Within rigid-ion Morse (force field), MgZn2O3 in I-4m2 (-0.5% biaxial strain in the (100) plane) is found to have a V/N of 12 Å^3/atom.
Within PBE+U, RbNiP3O9 in P-6c2 is found to have a lattice parameter a of 6.776 Å and a c of 9.914 Å.
trigonal SnSi3 in P3m1 (P = 1 GPa) was studied in GGA-PBEsol, where its lowest zone-center optical phonon frequency (negative if imaginary) equals 60.83 cm-1.
tetragonal potassium tetrafluorogallate in I-4m2 was studied in DFT-LDA, where its lowest zone-center optical phonon frequency (negative if imaginary) equals -36.45 cm-1.
Within SevenNet-l3i5 (machine-learned potential), BaCaSn2O6 in P4/mmm is found to have a Voigt–Reuss–Hill shear modulus of 81.04 GPa, a modulus of elasticity (Hill average) of 204.5 GPa, a C11 of 269.6 GPa, a C12 of 86.27 GPa, a C13 of 76.28 GPa and a C33 of 272.6 GPa.
rhombohedral AlGaZnO4 in R3m was studied in GGA-PBE, where its computed min. direct gap equals 2.049 eV.
Within HSE06+D3(BJ), orthorhombic AgLi2F3 in Immm (P = 4.5 GPa) is found to have a computed min. direct gap of 4.666 eV.
Within MS2, antifluorite Li2S in Fm-3m (+1% biaxial strain in the (001) plane) is found to have a ΔE vs. the undeformed cell of 0.697 meV/atom and an average in-plane stress (σ_xx + σ_yy)/2 (tensile > 0) of 1.001 GPa.
Within PET-OMat-S (machine-learned potential), CuCoPtNi in Pmmm is found to have a Voigt–Reuss–Hill shear modulus of 73.70 GPa, a modulus of elasticity (Hill average) of 193.5 GPa, a polycrystalline Poisson's ratio ν (Hill average) of 0.313, a polycrystalline P-wave velocity of 4.636 km/s, a polycrystalline transverse sound velocity of 2.421 km/s and a θ_D from elastic constants of 348.2 K.
Within WC, zinc-blende CdTe in F-43m is found to have a computed bandgap of 0.6 eV. Measurements on CdTe (F-43m) find a band gap of 1.45 eV (cubic).
Within DFT-LDA, TiSn3S8 in R-3m (+3% uniaxial strain along [11-20], other dimensions held) is found to have a ΔE vs. the undeformed cell of 4.723 meV/atom and a uniaxial stress (tension positive) of 2.264 GPa.
A 2D form of molybdenum(IV) selenide (in-plane uniaxial ε = -1.2%, ⊥ shortest lattice translation) was studied in rSCAN, where its conduction band minimum below the vacuum level equals 4.0 eV.
Within GGA-PBEsol, monoclinic Pd3CoB4 in Pm is found to have an enthalpy of formation of -0.1 eV/atom.
Within GGA-PBEsol, monoclinic Mg2SnGeN4 in Pc (biaxially strained by -1% in the (001) plane) is found to have a V/N of 13 Å^3/atom.
Within GGA-PBEsol, cubic TaCo2 in Fd-3m is found to have a magnetic moment of 0.2 μB/atom.
Within PBE+D2, Mg2Zn5O7 in R3m (remark: doubtful: it includes the strain energy of another functional's geometry) is found to have an enthalpy of formation of -1.8 eV/atom.
Within SevenNet-l3i5 (machine-learned potential), SiGe7 in P-43m (remark: without LO-TO splitting) is found to have an ω_max(Γ) of 331 cm-1.
W in Im-3m was studied in GFN1-xTB (tight binding), where its polycrystalline P-wave velocity equals 5.177 km/s, its polycrystalline transverse sound velocity equals 2.848 km/s and its θ_D from elastic constants equals 367.1 K. Experiment gives it a longitudinal speed of sound of 5320 m/s (bcc), a transverse speed of sound of 2887 m/s (293 K) and a Debye temperature of 400 K (compiled low-temperature limit).
ScBi2AlO6 in R3 (+3% biaxial strain in the (0001) plane) was studied in GGA-PBEsol, where its ΔE vs. the undeformed cell equals 21.51 meV/atom and its average in-plane stress (σ_xx + σ_yy)/2 (tensile > 0) equals 9.283 GPa.
hexagonal WMoN2 in P-6m2 was studied in GGA-PBEsol, where its lattice parameter a equals 2.829 Å, its c equals 11.41 Å, its theoretical density equals 12.93 g/cc, its avg. NN distance r_NN equals 2.160 Å, its shortest N nearest-neighbour distance equals 2.157 Å and its longest N–X distance (X = first-shell neighbor) equals 2.179 Å.
Within MACE-MPA-0 (machine-learned potential), Ta3NbS10 in Pmm2 is found to have a V/N of 25 Å^3/atom.
tetragonal Ba2SnTiO6 in P4/mmm was studied in PBEsol0, where its computed min. direct gap equals 4.158 eV.
NbTaC2 in P4/mmm was studied in GGA-PBEsol (remark: without LO-TO splitting), where its ω_max(Γ) equals 611 cm-1.
trigonal Mo5S4Se6 in P-3m1 was studied in WC (remark: doubtful: it includes the strain energy of another functional's geometry), where its enthalpy of formation equals -0.6 eV/atom.
Cu2O in Pn-3m (at 2 GPa) was studied in r²SCAN, where its lattice parameter a equals 4.236 Å, its theoretical density equals 6.252 g/cc, its avg. NN distance r_NN equals 1.834 Å, its shortest Cu nearest-neighbour distance equals 1.834 Å, its longest Cu–X distance (X = first-shell neighbor) equals 1.834 Å and its volume change equals -1.520 %. In experiments on Cu2O (cubic, Pn-3m) at ambient pressure, the density is 6 g/cm³. In experiments on Cu2O (cuprite, Pn-3m) at ambient pressure, a = 4.27 Å (299 K).
Within HSE06@PBE, orthorhombic PbAl2ZrO6 in Imm2 is found to have a computed min. direct gap of 4.585 eV.
trigonal PbGe2C in P3m1 (P = 1.5 GPa) was studied in rev-vdW-DF2, where its volume change equals -2.127 %.
Within PET-OMat-S (machine-learned potential), hexagonal Pb3C2Ge in P63mc (remark: without LO-TO splitting) is found to have an ω_max(Γ) of 450 cm-1.
cubic BaEu3O4 in Pm-3m was studied in PBEsol+U, where its largest local magnetic moment (spin contribution) equals 6.731 μB.
Sr2ZrTiO6 in Amm2 (started as Cm) was studied in MACE-MPA-0 (machine-learned potential), where its V/N equals 14 Å^3/atom.
rhombohedral InGa2AlO6 in R3 (R3 site ordering, fraction of unlike pairs = 46%) was studied in GGA-PBE, where its energy measured from that of the R3 ordering with an unlike-pair fraction of 100% equals 29.37 meV/atom.
Within r²SCAN+D3(BJ), Mg3P2 in P-3m1 is found to have a V/N of 19 Å^3/atom. In the lab, Mg3P2 (Pn-3m) shows a volume of 20.75 Å³/atom (diffraction).